First-principles data

PBE+D3(BJ) predicts that hexagonal WS3 (P6/mmm) has a calculated energy gap of 0.00 eV. SevenNet-l3i5 (machine-learned potential) gives rhombohedral LaCo3B4O12 (R32) (+1% (0001) biaxial strain) a volume per atom of 10.4 Å3/atom. GFN1-xTB (tight binding) gives zinc-blende SiGe (F-43m) a volume per atom of 23.1 Å3/atom. PBE predicts that tetragonal NaLaRu2O6 (I-42m) (-1.6% (001) biaxial strain) (remark: doubtful) has an average DOS within approximately ±0.2 eV of the Fermi level of 0.396 states/eV per atom and an electron spin polarization in an energy window around EF of -47.78 %. rev-vdW-DF2 predicts that orthorhombic Ag5CuSn2 (Pmm2) has an average DOS within approximately ±0.2 eV of the Fermi level of 0.292 states/eV per atom. r²SCAN predicts that monoclinic TiSiC2 (Cm) (+1.6% (001) biaxial strain) has a calculated energy gap of 1.18 eV. rev-vdW-DF2 predicts that TiSiTe2 (Pmm2) (at 4.5 GPa) has a distance from Te to its farthest first-shell neighbor of 3.012 angstrom and a volume change of -9.015 %. PW91 gives Nb3Sn (Pm-3m) (-1.5% biaxial strain in the (111) plane) a volume per atom of 18.6 Å3/atom. As measured, unstrained Nb3Sn (Pm-3n) has a volume of 18.64 Å³/atom (diffraction). PET-OMat-S (machine-learned potential) predicts that trigonal ordered Si0.3125Ge0.6875 (P3m1) has a formation energy of 0.03 eV/atom. PBEsol gives PtNi3Ge2Si2 (Pm) an average DOS within approximately ±0.2 eV of the Fermi level of 0.310 states/eV per atom. PBE+D3(BJ) gives monoclinic ordered In0.75Ga0.25Te0.25Se0.75 (Pm) (remark: without LO-TO splitting) a maximum zone-center phonon frequency (no LO-TO splitting) of 248 1/cm. RPBE predicts that In2PAs (P-4m2) (+3.6% shear strain between [110] and [001]) has an E(ε) − E(0) of 3.961 meV per atom and a shear stress component of 1.243 GPa.